| crystal | space group | method | result | observed |
|---|---|---|---|---|
| Pd2Si | P-62m | DFT (r2SCAN) | plasma frequency 4.45 eV; rms Fermi velocity 7.44 ×10⁵ m/s; resistivity times mean free path 18.9 ×10⁻¹⁶ Ω m²; lowest plasma frequency 4.19 eV; highest plasma frequency 4.93 eV; resistivity times mean free path along best axis 14.7 ×10⁻¹⁶ Ω m² | plasma energy 2.8 eV (Drude fit to optical constants) |
| intermetallic W6Mo2Cr | Fmmm, no. 69 | DFT (r2SCAN) | absorption of a small sphere in water (400 to 700 nm) 9.9 μm²/μm³; absorption of a small sphere in water (700 to 1350 nm) 4.8 μm²/μm³ | - |